According to DFT (LDA), MgCN2 (space group C2/m, #12) has a calculated electronic band gap of 3.35 eV. According to DFT-HSE06, Ca4Po3Te (space group Pm-3m, #221) ((001) plane strained biaxially by +1.2%) has a calculated electronic band gap of 2.22 eV. At the TM level, TiCrRu5Ir (space group Amm2, #38) (under an applied pressure of 12 GPa) shows a calculated electronic band gap of 0.00 eV. According to DFT (LDA), Cd3BeS3Te (space group P3m1, #156) has a calculated electronic band gap of 0.00 eV. In experiments on ZrO2 (phase not stated), the band gap is 5.6 eV. At the DFT-HSE06 level, anatase-type ZrO2 (space group I41/amd, #141) shows a calculated electronic band gap of 5.57 eV. At the HSE12 level, Ti3Mo2Si2C7 (space group R3m) (-2.25% biaxial strain in the (0001) plane) shows a calculated electronic band gap of 0.00 eV. At the DD-PBE0 level, MgCdS2 (space group R-3m) shows a calculated electronic band gap of 2.40 eV. According to sX-LDA, MgHf2C (space group P63/mmc, #194) (fixed MgTi2C cell) has a calculated electronic band gap of 0.00 eV. At the DFT-r2SCAN level, Ga4AlAs3Sb2 (space group R3m, #160) (remark: doubtful: the gap is so narrow that the bands may be crossed or inverted) shows a calculated electronic band gap of 0.03 eV. At the DFT-PBEsol level, Ag2GaO4 (space group I41/a, #88) shows a calculated electronic band gap of 0.00 eV. According to DFT-HSE06, Ta5V2 (space group R-3m, #166) has a calculated electronic band gap of 0.00 eV. At the N12-SX level, BaCd2O3 (space group P-3m1, #164) (fixed SrCd2O3 cell) shows a calculated electronic band gap of 2.43 eV. According to DFT (LDA), Ba2TlTaO6 (space group Fm-3m) (+1.6% uniaxial strain along [001], other dimensions held) has a calculated electronic band gap of 2.39 eV. At the r2SCAN+SOC level, BaSr2ZrAl2O9 (space group P-3m1, #164) (+1% biaxial strain in (0001), no Poisson relaxation) shows a calculated electronic band gap of 0.00 eV. At the DFT-HSE06 level, Co4HfNbSi4 (space group Cmmm, #65) (+2.4% uniaxial deformation along [100], cell otherwise fixed) shows a calculated electronic band gap of 0.00 eV. At the PBEsol+SOC level, Na2TeBr6 (space group Fm-3m, #225) shows a calculated electronic band gap of 1.66 eV. According to LDA (VWN), Ag3Zn (space group Pm-3m, #221) has a calculated electronic band gap of 0.00 eV. According to WC, WPtCu (space group P4/nmm) (+2% biaxial strain in the (110) plane) has a calculated electronic band gap of 0.00 eV. When TeO3 (R-3c) is measured, the band gap is 3.25 eV (VF3-type rhombohedral (phase I, beta-TeO3), powder). At the HSEsol level, TeO3 (space group R-3c, #167) shows a calculated electronic band gap of 2.86 eV. According to r2SCAN+D3(BJ), SrMg4Sc (space group F-43m, #216) (uniaxial strain ε = +2.4% along [110]) has a calculated electronic band gap of 0.00 eV. At the GW (G0W0@HSE06) level, GaBP2 (space group P-4m2, #115) shows a calculated electronic band gap of 1.52 eV. At the HSE06+D3 level, orthorhombic SiS2 (uniaxial strain ε = -1.5% along [100]) (remark: doubtful: the k-points may have missed a band edge, or a crossing of bands) shows a calculated electronic band gap of 4.03 eV. According to DFT-HSE06, Cu2Al2S2TeSe (space group P1, #1) has a calculated electronic band gap of 2.31 eV. At the DFT-HSE06 level, LiSn2I5 (space group C2) shows a calculated electronic band gap of 1.78 eV.